WC predicts that boron subphosphide (R-3m) (at p = 3 GPa) has a volume of 9 Å³/atom.
PET-OMAD-S (machine-learned potential) gives K2NaScF6 (potassium sodium scandium fluoride) (P4/mmm) (P4/mmm ordering, 33% unlike pairs) a volume of 16 Å³/atom. In experiments on K2NaScF6 (Fm-3m), the volume is 15.20 Å³/atom (diffraction).
PBEsol gives ScZnAlC2 (P-4m2) a volume of 13 Å³/atom.
GFN1-xTB (tight binding) gives ordered Ga1.5In0.5O3 (Cm) a volume of 12 Å³/atom.
PBE gives Ti3VSi4 (titanium vanadium silicide) (Pm) (at p = 10 GPa) a volume of 14 Å³/atom.
r²SCAN gives Ge2PdPt3Si2 (Pm) (ε_[001] = -0.8%, uniaxial) a volume of 16 Å³/atom.
AM05 predicts that As2Ga3N (P3m1) has a volume of 19 Å³/atom.
PET-MAD-S 1.6 (machine-learned potential) gives GeMoSi (I4mm) a volume of 14 Å³/atom.
GFN1-xTB (tight binding) predicts that CV2 (P-3m1) (+0.75% (0001) biaxial strain) has a volume of 11 Å³/atom. Experimentally, unstrained CV2 (Pbcn) has a volume of 10.99 Å³/atom (diffraction).
PBE predicts that In2AlAsP2 (P3m1) (at 2 GPa) has a volume of 25 Å³/atom.
PBE gives tetragonal BaFe2As2 (I4/mmm) (+0.8% uniaxial strain along [001]) a volume of 20 Å³/atom. When unstrained BaFe2As2 (I4/mmm) is measured, the volume is 20.43 Å³/atom (293 K, diffraction).
PBEsol predicts that 51R-silicon carbide (ε_[0001] = +0.75%, uniaxial) has a volume of 10 Å³/atom. When unstrained SiC (51-layer polytype, R3m) is measured, the volume is 10.34 Å³/atom (diffraction).